How well do first-principles methods describe PuPd (Pnma)?

### Density
| source | value | notes |
|---|---|---|
| r²SCAN | 12.44 g/cm³ | calculated |
| GGA-PBEsol | 13.4 g/cm³ | calculated |
| measured | 12.65 g/cm³ | FeB type, X-ray density, X-ray diffraction |

### Volume
| source | value | notes |
|---|---|---|
| rVV10 | 23.89 Å³/atom | calculated |
| GGA-PBEsol | 21.72 Å³/atom | calculated |
| PET-OMat-S (machine-learned potential) | 23.02 Å³/atom | calculated |
| BEEF-vdW | 24.19 Å³/atom | calculated |
| r²SCAN | 23.1 Å³/atom | calculated |
| measured | 23.62 Å³/atom | diffraction |
| measured | 22.66 Å³/atom | diffraction |